Calculated properties

compound, symmetry, system, measured, theory, remark, result
hexagonal Ta2NiAl3, "P6_3/mmc, no. 194", -, -, DFT (PBEsol), -, phonon-limited resistivity at 300 K 16.9 μΩ cm
AgI, P-3m1, -, AgI (P63mc): band gap = 2.8 eV, r2SCAN+rVV10, -, calculated smallest direct gap 1.876 eV
monoclinic PbCd3TeSSe2, "Cm, no. 8", -, -, HSEsol, -, calculated smallest direct gap 2.266 eV
IrGe2, Pnnm, -, -, HSE12s, without LO-TO splitting, highest zone-center phonon 282 cm⁻¹
rhombohedral PbZrO3, "R-3, no. 148", constrained to the CaZrO3 lattice, -, HSE06 hybrid DFT, -, calculated smallest direct gap 3.887 eV
monoclinic V2NbC2, "C2/c, no. 15", -, -, r2SCAN meta-GGA, -, electron-phonon coupling constant λ 0.373; electrons' mean free path at 300 K 5.221 nm
SrNiZnGa, R3m, -, -, DFT (PBEsol), -, bulk modulus 60 GPa
tetragonal ZnAl2GeN4, "I-42m, no. 121", -, -, BEEF-vdW, without LO-TO splitting, highest zone-center phonon 702 cm⁻¹
Sn5Si7, Cm, at 1.5 GPa, -, DFT (PBEsol), -, lowest optical phonon at the zone centre (negative if imaginary) -30.01 cm⁻¹
cubic Mg6ZrS8, "Fm-3m, no. 225", -, -, PET-OMAD-S+D3(BJ) (machine-learned potential), -, bulk modulus 78 GPa
CaMg3C4N8, R-3m, -, -, DFT (PBEsol), -, elastic constant C33 324.9 GPa; elastic constant C44 6.18 GPa; highest zone-centre vibration of the computed cell 2126 cm⁻¹; energy of mixing from MgCN2 and CaCN2 in the R-3m structure 19.98 meV/atom; Poisson's ratio (Hill average) 0.372
orthorhombic Ni2Se, "Cmcm, no. 63", -, -, rVV10, -, lowest optical phonon at the zone centre (negative if imaginary) 90.52 cm⁻¹
hexagonal Ti2Sn, "P6_3/mmc, no. 194", +3% (0001) biaxial strain, -, r2SCAN meta-GGA, -, lowest optical phonon at the zone centre (negative if imaginary) 90.91 cm⁻¹
Ca2BiSb2, Immm, +1.2% biaxial strain in the (100) plane, -, rev-vdW-DF2, -, lowest optical phonon at the zone centre (negative if imaginary) 45.16 cm⁻¹
tetragonal BeHg4Se5, "I-4, no. 82", -, -, r2SCAN+D4, doubtful: the gap is so narrow that the bands may be crossed or inverted, calculated smallest direct gap 0.116 eV
hexagonal WNb2C2Si, "P6_3/mmc, no. 194", -, -, DFT (PBEsol), -, lowest optical phonon at the zone centre (negative if imaginary) 58.82 cm⁻¹
InPOS3, P1, -, -, MACE-MPA-0 (machine-learned potential), -, formation energy -0.76 eV per atom
NbInO2, R-3m, -, -, HSE06 hybrid DFT, -, formation energy -1.67 eV per atom
rhombohedral In2C3N6, "R32, no. 155", -, -, PET-MAD-S 1.6 (machine-learned potential), -, shear modulus (Hill average) 23.46 GPa; Young's modulus (Hill average) 64.14 GPa; elastic constant C11 82.43 GPa; elastic constant C12 44.84 GPa; elastic constant C13 85.62 GPa; elastic constant C33 301.8 GPa
orthorhombic TaZr3CN3, "Pmm2, no. 25", constrained to the HfZr3CN3 lattice, -, DFT (PBEsol), -, mean distance to the nearest neighbour 2.259 Å; mean distance from the Ta site to its 6 nearest neighbours 2.258 Å
marcasite-type FeSe2, "Pnnm, no. 58", -, "volume = 16.51 Å³/atom (148 K, diffraction)", DFT (PBEsol), -, volume 15.9 Å³ per atom
tetragonal Zr3HfCN3, "I4mm, no. 107", -, -, vdW-DF, -, calculated band gap 0.00 eV
rhombohedral MgCd3S4, "R3m, no. 160", -, -, HSE06 hybrid DFT, without LO-TO splitting, highest zone-center phonon 368 cm⁻¹
tetragonal BaSrSbF, "P4/nmm, no. 129", -, -, DFT (PBEsol), -, elastic Debye temperature 168.6 K
SrCaO2, R-3m, -, -, LAK, -, hole mass (harmonic mean over directions) 0.915 m_e
RbCdIrBr6, P312, -, -, DFT (PBEsol), -, bulk modulus 15 GPa
tetragonal W2Al, "I4/mmm, no. 139", constrained to the V2Al lattice, -, DFT (PBEsol), -, lowest optical phonon at the zone centre (negative if imaginary) 173.3 cm⁻¹
orthorhombic LaYRhPd, "Amm2, no. 38", -, -, r2SCAN+rVV10, -, density of states within about 0.2 eV of the Fermi level 0.579 states/eV per atom; mean Fermi velocity 4.543 10⁵ m/s
hexagonal CaYS2, "P6_3/mmc, no. 194", -, -, LDA (VWN), -, calculated band gap 0.00 eV
tetragonal Mg2Zr2Cd, "I4/mmm, no. 139", -, -, r2SCAN meta-GGA, -, lowest optical phonon at the zone centre (negative if imaginary) 97.95 cm⁻¹
trigonal ScGaAlN3, "P-3m1, no. 164", -, -, r2SCAN+SOC, -, hole mass (harmonic mean over directions) 0.633 m_e
hexagonal Be2Ta, "P6/mmm, no. 191", constrained to the Be2Zr lattice, -, HISS, -, calculated band gap 0.00 eV